First-principles data

ordered CdS0.5Se0.5 (space group P3m1)
functional: PBE+D3
calculated direct gap Eg,dir: 0.634 eV

Hf1 O6 Pb2 Zr1 (space group R3m), uniaxially strained by -0.8% along [0001]
functional: WC
calculated direct gap Eg,dir: 2.943 eV

Al1 In2 N4 Sc1 (space group Pm), +3% biaxial strain parallel to (100)
functional: HSEsol
calculated direct gap Eg,dir: 1.962 eV

Cd1 Mg4 O6 Zn1 (space group P2/m)
functional: HSE06@PBE
calculated direct gap Eg,dir: 4.465 eV

ZrPtSe2Te2, sheet
functional: LDA (VWN)
calculated direct gap Eg,dir: 0.564 eV

Na3SbSeS3 (space group R3m), -2.25% biaxial strain in the (0001) plane, other dimensions held
functional: r2SCAN meta-GGA
calculated direct gap Eg,dir: 2.114 eV

low quartz (SiO2), at 5 gigapascals
functional: r2SCAN+D3(BJ)
calculated direct gap Eg,dir: 7.017 eV
expt.: SiO2 (P42/mnm) at ambient pressure: optical gap = 8.75 eV (single crystal, 290 K, optical absorption threshold)

Mg3Zn3STe5 (space group P3m1)
functional: r2SCAN meta-GGA
calculated direct gap Eg,dir: 1.866 eV

Hf1 O6 Pb2 Ti1 (space group Amm2)
functional: r2SCAN meta-GGA
calculated direct gap Eg,dir: 2.643 eV

C2 Si1 Ti1 (space group P3m1)
functional: GW (G0W0@PBE)
calculated direct gap Eg,dir: 1.303 eV

F6 K1 Mn2 Rb1 (space group Fm-3m), +0.75% biaxial strain parallel to (001)
functional: DFT (PBEsol)
calculated direct gap Eg,dir: 2.756 eV

cubic perovskite PbSnO3
functional: B3PW91
calculated direct gap Eg,dir: 4.046 eV
expt.: PbSnO3 (Fd-3m): band gap = 2.8 eV (powder, UV-vis diffuse reflectance)

TiO2(B) (space group C2/m), -2% biaxial strain in the (001) plane
functional: GFN1-xTB (tight binding)
calculated direct gap Eg,dir: 2.140 eV
expt.: unstrained TiO2 (anatase, I41/amd): smallest direct gap = 3.5 eV

HfSiO4 (space group Cmmm)
functional: PBEsol0
calculated direct gap Eg,dir: 4.146 eV

Ge3 K1 P3 (space group Pmc2_1)
functional: DFT-LDA
calculated direct gap Eg,dir: 1.327 eV

3C-SiC (space group F-43m)
functional: HSE06 hybrid DFT
calculated direct gap Eg,dir: 5.841 eV
expt.: smallest direct gap = 6.0 eV (3C, 298 K)

Al1 In1 Se3 (space group C2/m), uniaxially strained by +3% along [100]
functional: DFT (PBEsol)
remark: doubtful: the gap is so narrow that the bands may be crossed or inverted
calculated direct gap Eg,dir: 0.028 eV

As2 Bi2 Se1 Te5, sheet, in the unit cell of Bi2Sb2SeTe5
functional: DFT-LDA
calculated direct gap Eg,dir: 0.832 eV

Ga1 P1
functional: B3LYP
calculated direct gap Eg,dir: 2.796 eV
expt.: smallest direct gap = 2.9 eV (0 K)

Ge1 Hf1 O8 Zr2 (space group Pmm2)
functional: HSE06 hybrid DFT
calculated direct gap Eg,dir: 2.280 eV

Bi4 Ge1 Sn1 Te8, sheet, biaxial in-plane strain ε = +3.6%
functional: HSE06@PBE
calculated direct gap Eg,dir: 1.170 eV

ordered PbS0.5Se0.5 (space group Amm2)
functional: DFT-LDA
calculated direct gap Eg,dir: 0.819 eV
expt.: PbS0.5Se0.5 (alloy, Fm-3m): band gap = 0.33 eV (300 K)

Ge1 O8 Si1 Zr2 (space group Pmmm)
functional: rSCAN
calculated direct gap Eg,dir: 1.947 eV

Bi2Ru2O7 pyrochlore, -0.5% biaxial strain parallel to (001)
functional: DFT-LDA
remark: doubtful: the gap is so narrow that the bands may be crossed or inverted
calculated direct gap Eg,dir: 0.183 eV

ordered Hf0.5Zr0.5O2 (space group Pmmn), uniaxially strained by +1.6% along [100]
functional: DFT (PBEsol)
calculated direct gap Eg,dir: 4.105 eV

Sn2SSe3 (space group P3m1), +1% biaxial strain in the (0001) plane
functional: DFT-LDA
remark: doubtful: the gap is so narrow that the bands may be crossed or inverted
calculated direct gap Eg,dir: 0.174 eV

monoclinic ZnWO4, -1% biaxial strain parallel to (100)
functional: DFT (PBEsol)
calculated direct gap Eg,dir: 2.821 eV

ordered In1.5Al0.5O3 (space group R3), +1.5% biaxial (11-20) strain at constant perpendicular cell length
functional: r2SCAN meta-GGA
calculated direct gap Eg,dir: 2.296 eV

β-Si3N4 (space group P6_3/m)
functional: DFT (PBE)
calculated direct gap Eg,dir: 4.477 eV
expt.: Si3N4 (cubic spinel, Fd-3m): band gap = 4.8 eV (powder, soft X-ray absorption and emission spectroscopy)

As1 Ga3 P1 Sb1 (space group Imm2), uniaxially strained by +2.4% along [001]
functional: HSE06@PBE
calculated direct gap Eg,dir: 0.892 eV

trigonal Mg3Sb2, uniaxially strained by -0.8% along [0001]
functional: PBEsol0
calculated direct gap Eg,dir: 2.231 eV

Pb2ZrSnO6 (space group Pmm2)
functional: DFT (PBE)
calculated direct gap Eg,dir: 2.232 eV